{"compound": "V2IrC", "space_group": "R3m", "method": "HSE06", "remark": "without LO-TO splitting", "highest optical phonon frequency at Γ [cm-1]": 756}
{"compound": "MgGa2O4", "space_group": "Cmcm", "method": "HSE06", "volume per atom [Å^3/atom]": 9}
{"compound": "YAuSi", "space_group": "P63mc", "experiment": "volume = 20.03 Å³/atom (diffraction)", "method": "MACE-MPA-0 (machine-learned potential)", "volume per atom [Å^3/atom]": 21}
{"compound": "Mg5HgS2Te4", "space_group": "P3m1", "method": "PET-OMat-S (machine-learned potential)", "K0 [GPa]": 38}
{"compound": "TiSnO4", "space_group": "Cmmm", "method": "GGA-PBEsol", "calculated minimum direct band gap [eV]": 1.722}
{"compound": "SiO2", "space_group": "P6322", "system": "+1.6% uniaxial strain along [0001]", "method": "SCAN+rVV10", "strain energy [meV atom⁻¹]": 2.930, "uniaxial tensile stress (negative in compression) [GPa]": 3.887}
{"compound": "CdHgTeSe", "space_group": "Cm", "method": "mTASK", "direction-averaged hole mass mh (harmonic mean) [m_e]": 0.160}
{"compound": "CaMg2Ga2", "space_group": "I4/mmm", "method": "HSE12s", "volume per atom [Å^3/atom]": 23}